DFT results

In the lab, ZrTiO4 (alloy, Pbcn) shows a formation enthalpy of -2024 kJ/mol (298.15 K, oxide-melt solution calorimetry). Within PW91, ZrTiO4 (Pmma, #51) (remark: doubtful: it includes the strain energy of another functional's geometry) is found to have a formation energy per atom of -3.31 eV/atom.
Al4P3As (R3m, #160) was studied in SevenNet-l3i5 (machine-learned potential), where its formation energy per atom equals -0.61 eV/atom.
Within HSE06@PBE, alpha-LiAlO2 (11-20) (R-3m, #166) (t_film = 4.2 Å) is found to have an ionization potential (IP) of 6.59 eV.
Within PBEsol, CaGaGe (P6_3/mmc, #194) is found to have a density of states within about 0.4 eV of the Fermi energy of 0.200 states/eV per atom.
In the lab, TiO2 (rutile, P42/mnm) shows a mean surface energy of 2.2 J/m² (surface enthalpy). Within PBE, TiO2 (10-11) (P3_121, #152) (t_film = 3.9 Å) (remark: doubtful: it includes the strain energy of another functional's geometry) is found to have a specific surface energy of 0.50 J m-2.
Within PET-MAD-S 1.6 (machine-learned potential), a neutral tin monovacancy (next to 3 S and 3 Te) in Sn2S2SeTe (P3m1, #156) (24-atom supercell, referenced to the pure elements) (remark: doubtful: it includes the strain energy of another functional's geometry) is found to have a formation energy E_f of 2.18 eV.
The (100) surface of RuNiGe2 (P21) (4.8 Å film) was studied in PBE+rVV10L, where its WF equals 4.53 eV.
Within PBE+D3(BJ), TiSn3Se8 (P2/m, #10) is found to have an avg. interlayer spacing of 5.835 angstrom.
A neutral Mg vacancy (10-fold site) in Mg4AlSb (R-3m) (24-atom cell) was studied in BLYP (remark: doubtful), where its density of states within about 0.4 eV of the Fermi energy equals 0.254 states/eV per atom.
HfTi2Nb3CN5 (Cm, #8) was studied in PBEsol, where its average distance from N to its 6 nearest neighbors equals 2.192 angstrom and its average distance from C to its 6 nearest neighbors equals 2.142 angstrom.
Within PBE0@PBE, the (10-10) surface of Sr2MgH6 (P-3m1) (14.1 Å film) is found to have an ionization potential (IP) of 3.83 eV.
Al4As3P (P-43m, #215) was studied in PBEsol0, where its computed energy gap equals 2.60 eV.